Computed values

crystal; symmetry; functional; electrical resistivity at 300 K [μΩ cm]; observed
zeta′-SnAu₅; -; PBEsol + SOC; 16; -
cubic perovskite Rh₃ScB; -; r2SCAN; 28; -
La5Ru2; C2/c; r2SCAN; 280; -
Ni₂CaGe₂; No. 139; r2SCAN; 18; -
ordered W₀.₇₅Mo₀.₂₅; No. 225; PBEsol + SOC; 7; -
Hf₂PSe₂; No. 166; r2SCAN; 51; -
ordered TiGe₀.₂₅Si₁.₇₅; No. 24; r2SCAN; 14; -
eta-MgZn2; P63/mmc; r2SCAN; 12; resistivity = 26.6 μΩ cm (298 K)
molybdenum antimonide (Mo₃Sb₇); No. 229; r2SCAN; 250; resistivity = 160 μΩ cm (cubic Ir3Ge7-type, 295 K, electrical transport)
Zn₂NiSc₃; No. 123; r2SCAN; 27; -
InAgLi₂; No. 216; r2SCAN; 8; -
PdRu₂Sc₃; No. 123; r2SCAN; 8; -
Ga₉Rh₂; No. 7; PBEsol; 67; -
tin monophosphide (SnP); No. 107; r2SCAN; 9; -
hexagonal NiMg₂; -; r2SCAN; 19; -
TbCo2Si2; I4/mmm; r2SCAN; 13; -
HfNiCuSi2; I-4m2; PBEsol + SOC; 12; -
Ag₇Pd; No. 225; r2SCAN; 2; -
Sn₂Zr; No. 70; PBEsol + SOC; 16; -
Pt₅La; No. 191; r2SCAN; 22; -
Zn₂Pd₂Ba₃; No. 71; r2SCAN; 57; -
Pt₂Nb; No. 71; PBEsol + SOC; 13; -
Ru₆MgP₄; No. 187; r2SCAN; 44; -
BiBa₃O; No. 221; r2SCAN; 42; -
Fe₁₃Si₃; No. 221; PBEsol; 31; -
PtLaGe₂; No. 63; PBEsol + SOC; 36; -